DFT results

r2SCAN meta-GGA predicts that ScAuCaSe3 (space group P21/m) has an electric field gradient (EFG) V_zz at gold nuclei of 19.6 ×10²¹ V/m² and an EFG asymmetry (Au) of 0.14.
r2SCAN+rVV10 gives the 197Au Mössbauer spectrum of AuK4CsAs2 (space group P63/mmc) a quadrupolar splitting for Au of -6.28 mm/s, an electric field gradient (EFG) V_zz at gold nuclei of -59.2 ×10²¹ V/m² and an EFG asymmetry (Au) of 0.00.
r2SCAN meta-GGA predicts that SnPd2Ba5 (space group I4/mcm) has an electric field gradient (EFG) V_zz at palladium nuclei of -7.22 ×10²¹ V/m², an EFG asymmetry (Pd) of 0.06, an absolute value of the nuclear quadrupole coupling constant of palladium of 115 MHz, a highest nuclear quadrupole resonance frequency of palladium of 34.6 MHz, an electric field gradient (EFG) V_zz at tin nuclei of -0.74 ×10²¹ V/m² and an EFG asymmetry (Sn) of 0.00.
r2SCAN meta-GGA predicts that IrCaN (space group P42/mmc) has an absolute value of the nuclear quadrupole coupling constant of iridium of 1134 MHz and a highest nuclear quadrupole resonance frequency of iridium of 568 MHz.
r2SCAN meta-GGA gives AuAgLa2Ge2 (space group P3m1) an electric field gradient (EFG) V_zz at gold nuclei of 42.2 ×10²¹ V/m², an EFG asymmetry (Au) of 0.00, an absolute value of the nuclear quadrupole coupling constant of gold of 558 MHz and a highest nuclear quadrupole resonance frequency of gold of 279 MHz.
r2SCAN meta-GGA gives Ti2Mn3Fe (space group P63/mmc) an energy above the convex hull of 59 meV per atom.
r2SCAN meta-GGA predicts that the 197Au Mössbauer spectrum of AlAu2Sr2 (space group Fdd2) has a quadrupolar splitting for Au of -2.78 mm/s, an electric field gradient (EFG) V_zz at gold nuclei of -25.7 ×10²¹ V/m² and an EFG asymmetry (Au) of 0.35.
r2SCAN with spin–orbit coupling gives CuPdNi4 (space group C2/m) a magneto-crystalline anisotropy energy density K_MCA of 0.67 MJ/m³, a magneto-crystalline anisotropy energy E_MCA of 0.072 meV per magnetic atom, a μ₀H_K of 3.2 T, a magnetic hardness parameter of 1.74 and a theoretical maximum energy product of 55 kJ/m³.
HSE06 with spin–orbit coupling predicts that mobile holes (h⁺) in Bi4As2S3 (space group P-3m1) has a Seebeck coefficient S at T = 900 K and doping concentration 1e+18 cm⁻³ of 32 μV K⁻¹, a Seebeck coefficient S at T = 900 K and doping concentration 1e+19 cm⁻³ of 51 μV K⁻¹ and a Seebeck coefficient S at T = 900 K and doping concentration 1e+21 cm⁻³ of 134 μV K⁻¹.
HSE06 with spin–orbit coupling predicts that Cu2Mg2Ba3Sb4 (space group P-3m1) has an undoped c-axis Seebeck coefficient at 300 K of 24 μV K⁻¹.
r2SCAN with spin–orbit coupling predicts that Ni5Pd5Pt2 (space group C2/m) has a magneto-crystalline anisotropy energy density K_MCA of 3.04 MJ/m³, a magneto-crystalline anisotropy energy E_MCA of 0.61 meV per magnetic atom, a μ₀H_K of 15 T, a magnetic hardness parameter of 3.90 and a theoretical maximum energy product of 50 kJ/m³.
r2SCAN with HSE06 band edges predicts that chlorine incorporated on the oxygen sublattice (ClO) in GaInO3 (space group R-3) (growth conditions giving the lowest defect formation energy) (remark: further charges may be stable) has a ΔH_f (E_F = E_VBM + E_g/2) of 0.78 eV.
r2SCAN meta-GGA gives SnCu2Se2S (space group Cmc21) a one-dimensional rms displacement of Cu atoms at 0 K of 0.054 Å, a one-dimensional rms displacement of Sn atoms at 0 K of 0.040 Å, a one-dimensional rms displacement of Se atoms at 0 K of 0.044 Å and a one-dimensional rms displacement of S atoms at 0 K of 0.052 Å.
r2SCAN with HSE06 band edges gives titanium incorporated on the tantalum sublattice (TiTa) in wolframite-type gallium tantalate (remark: further charges may be stable) a (3+/0) CTL above the VBM of 0.81 eV and a (3+/0) CTL below the CBM of 4.34 eV.
r2SCAN with spin–orbit coupling gives CuPt3Fe2 (space group P4/mmm) a Fe orbital magnetic moment (spin quantization axis along c) of 0.067 μ_B, a Cu orbital magnetic moment (spin quantization axis along c) of 0.001 μ_B, an orbital contribution to the Fe magnetic moment with spins oriented along the a axis of 0.060 μ_B and an orbital contribution to the Cu magnetic moment with spins oriented along the a axis of -0.013 μ_B.
HSE06 with spin–orbit coupling predicts that mobile holes (h⁺) in ZnMg15O16 (space group P4/mmm) has a Seebeck coefficient S at T = 300 K and doping concentration 1e+18 cm⁻³ of 686 μV K⁻¹, a Seebeck coefficient S at T = 300 K and doping concentration 1e+19 cm⁻³ of 488 μV K⁻¹, a Seebeck coefficient S at T = 300 K and doping concentration 1e+20 cm⁻³ of 294 μV K⁻¹ and a Seebeck coefficient S at T = 300 K and doping concentration 1e+21 cm⁻³ of 135 μV K⁻¹.
r2SCAN+rVV10 with HSE06 band edges gives Nb5Si3(110) deposited on CsPbCl3(110) (remark: this method failed a lab check: a barrier's change between two metals on one substrate) a φ_Bn of 1.36 eV and a φ_Bp of -0.02 eV.
r2SCAN+rVV10 predicts that HgCa3I8 (space group R-3m) has an absolute value of the nuclear quadrupole coupling constant of mercury of 1.82 MHz and a highest nuclear quadrupole resonance frequency of mercury of 0.933 MHz.
r2SCAN with HSE06 band edges gives interstitial barium (Ba_i) in SrBa3O4 (space group Cmmm) (growth conditions giving the lowest defect formation energy) (remark: further charges may be stable) a formation energy at the VBM for charge state +2 of -2.65 eV, a formation energy at the VBM for charge state +1 of 0.73 eV and a formation energy at the VBM for charge state 0 of 4.13 eV.
r2SCAN meta-GGA gives AuPtSr (space group Imma) an electric field gradient (EFG) V_zz at gold nuclei of -30.4 ×10²¹ V/m², an EFG asymmetry (Au) of 0.24, an absolute value of the nuclear quadrupole coupling constant of gold of 402 MHz and a highest nuclear quadrupole resonance frequency of gold of 203 MHz.
r2SCAN+rVV10 gives a film of Pr(0001) on cubic GaN(111)A (remark: this method failed a lab check: work of separation) an interfacial work of separation of 3.53 J m-2.
B3LYP predicts that B11 AgTi has a formation enthalpy of -0.1 eV/atom. In experiments on it, the formation enthalpy is -3.199 kJ/mol (powder, direct synthesis calorimetry).
r2SCAN meta-GGA gives non-crystalline Zr0.63Ti0.15B0.22 (remark: a learned potential made the glass; the density missed its lab check) a mean coordination by solid-angle shells of 11.697 and a mean bond length by solid-angle shells of 2.955 Å.
r2SCAN with spin–orbit coupling predicts that electrons as charge carriers in SrAl2S4 (strontium thioaluminate) (space group Fddd) has a largest ratio of power factor to scattering time at 300 K of 7.8 ×10¹⁰ W/(m K² s) and a largest ratio of power factor to scattering time at 600 K of 19 ×10¹⁰ W/(m K² s).